Calculated properties

At the r2SCAN meta-GGA level, SnSiC2 (space group P63mc) (+1.5% shear strain between [1-100] and [0001]) shows a calculated smallest direct gap of 2.490 eV.

According to DFT (PBEsol), a freestanding sheet of ScAsSe₂Te (in the ScSbSe₂Te lattice) (remark: without LO-TO splitting) has a top optical phonon of 245 cm⁻¹.

At the DFT (PBEsol) level, trigonal GeSi₂ (space group No. 164) ((0001) plane strained biaxially by -1%) (remark: without LO-TO splitting) shows a top optical phonon of 493 cm⁻¹.

According to DFT-LDA, tetragonal PbO ((001) plane strained biaxially by -1.5%) has a calculated smallest direct gap of 2.103 eV. As measured, unstrained PbO (P4/nmm) has a smallest direct gap of 2.84 eV (300 K, optical absorption).

According to rSCAN, tetragonal Zr₂SrBaO₆ (space group No. 123) has a calculated band gap of 3.83 eV.

At the HSE06 hybrid DFT level, tetragonal ZrSiO₄ (space group No. 88) (in the ZrGeO₄ lattice) shows a calculated band gap of 5.76 eV. Experiment gives unstrained ZrSiO4 (I41/amd) a band gap of 7.1 eV (estimate from synchrotron-excited luminescence spectra).

According to PET-OMAD-S (machine-learned potential), AgCu2Al (space group R3m) has a lowest optical phonon at the zone centre (negative if imaginary) of 53.15 cm⁻¹.

According to r2SCAN meta-GGA, orthorhombic LuGe₂ (space group No. 65) has a density of states within about 0.2 eV of the Fermi level of 0.340 states/eV per atom.